Q: What does optB86b-vdW give for palladium(I) chloride in Cmcm, orthorhombic?
A: The ΔH$_f$ is -0.17 eV/atom.

Q: What does r²SCAN+rVV10 give for CrO2 in I-42d?
A: The site magnetic moment (max.) is 1.61 Bohr magnetons, the magnetic polarization J is 0.49 T, the magnitude of the spin polarisation of the Fermi-level density of states is 100 % and the magnetic energy difference ΔE = E$_{other}$ − E$_{FM}$ (lowest-energy other order) is 26.7 meV per magnetic atom.
Measurements on CrO2 (P42/mnm) find a saturation magnetisation of 0.62 T (293 K).

Task: estimate the r²SCAN+U result for LiFeTiO$_4$ in P4$_1$22, tetragonal.
Answer: ΔH$_f$ -2.53 eV/atom

Q: What does hybrid DFT (HSE06) give for Ac$_3$Te$_2$I$_5$ in P2$_1$/m, monoclinic?
A: The calculated direct gap E$_g$^dir is 2.19 eV.

Q: What does DFT (PBEsol) give for Ni4N in Pm-3m?
A: The ΔH$_f$ is 0.04 eV/atom.

Task: estimate the r²SCAN+rVV10 result for U3HfSb5 in P63/mcm.
Answer: site magnetic moment (max.) 2.53 Bohr magnetons, magnetic polarization J 0.40 T, magnitude of the spin polarisation of the Fermi-level density of states 65 % and magnetic energy difference ΔE = E$_{other}$ − E$_{FM}$ (lowest-energy other order) 8 meV per magnetic atom

Task: estimate the r²SCAN+rVV10 result for Ba$_3$CaAu$_2$Bi$_2$ in Pn$\bar{3}$m, cubic (no spin).
Answer: V/N 33.5 Å³/atom

Q: What does DFT (r2SCAN) give for Ba$_2$ZrSnO$_6$ in Fm$\bar{3}$m, cubic (no spin)?
A: The ΔH$_f$ is -3.06 eV/atom.

Task: estimate the r²SCAN+rVV10 result for TaNb4MoPt2 in P-4m2.
Answer: net magnetic moment μ 0.00 μ_B/atom

Task: estimate the DFT (r2SCAN) result for Ta$_3$Ir$_3$Ge$_2$C in P6$_3$/mcm, hexagonal.
Answer: V/N 14.5 Å³/atom

Q: What does HSEsol give for KNaAl$_2$S$_4$ in I$\bar{4}$, tetragonal?
A: The calculated direct gap E$_g$^dir is 4.55 eV, the D$_{calc}$ is 2.18 g/cm^3 and the formation energy with respect to competing phases is 40 meV per atom.

Q: What does DFT (r2SCAN) give for Na$_4$CuNiS$_4$ in I222, orthorhombic?
A: The V/N is 19.8 Å³/atom.

Q: What does a test of r²SCAN's magnetic order (no splitting calculated) give for double perovskite NaLa$_2$OsO$_6$?
A: The HSE06 mean altermagnetic band splitting is 0.000 eV.

Task: estimate the r²SCAN+rVV10 result for GdMgAu2 in Fm-3m (remark: the magnetic order is undecided).
Answer: net magnetic moment μ 0.00 μ_B/atom

Task: estimate the DFT (r2SCAN) result for Mn4Al5Si3 in P4mm.
Answer: V/N 12.2 Å³/atom

Task: estimate the DFT (r2SCAN) result for Ba$_2$MnReO$_6$ in Fm$\bar{3}$m, cubic.
Answer: site magnetic moment (max.) 4.11 Bohr magnetons, magnetic polarization J 0.34 T, magnitude of the spin polarisation of the Fermi-level density of states 100 % and magnetic energy difference ΔE = E$_{other}$ − E$_{FM}$ (lowest-energy other order) 88 meV per magnetic atom
In the lab, it shows a saturation moment per atom of 0.391 μB.

Task: estimate the DFT (r2SCAN) result for radium azide in C2/m, monoclinic.
Answer: V/N 18.2 Å³/atom

Q: What does PBE0 give for strontium hafnium oxide in R$\bar{3}$, rhombohedral?
A: The calculated direct gap E$_g$^dir is 7.00 eV, the D$_{calc}$ is 7.04 g/cm^3 and the formation energy with respect to competing phases is 69 meV per atom.
Experimentally, SrHfO3 (Pnma) has a band gap of 6.1 eV (film, spectroscopic ellipsometry). Experimentally, SrHfO3 (orthorhombic perovskite, Pnma) has a density of 7.6 g/cm³.

Task: estimate the DFT (r2SCAN) result for potassium ruthenate(VI) in C2/m, monoclinic.
Answer: site magnetic moment (max.) 0.80 Bohr magnetons, magnetic polarization J 0.00 T and magnetic energy difference ΔE = E$_{other}$ − E$_{FM}$ (lowest-energy other order) -8.5 meV per magnetic atom

Q: What does DFT (r2SCAN) give for FeHfO$_3$ in Cmcm, orthorhombic?
A: The V/N is 10.3 Å³/atom.

Task: estimate the DFT (PBE) result for Na$_5$Hg$_2$ in Ibam, orthorhombic.
Answer: D$_{calc}$ 4.06 g/cm^3, formation energy with respect to competing phases 4 meV per atom, cohesive energy E$_c$ 1.00 eV/atom and density of states at the Fermi energy 0.39 per eV per atom

Task: estimate the DFT (PBE) result for Cs2EuMg2Te4 in Ima2.
Answer: net magnetic moment μ 0.78 μ_B/atom

Task: estimate the r²SCAN+U result for Li$_2$CoRhO$_4$ in Imma, orthorhombic.
Answer: net magnetic moment μ 0.00 μ_B/atom

Task: estimate the hybrid DFT (HSE06) result for La3HfSb5 in P-31m.
Answer: calculated energy band gap 0.00 eV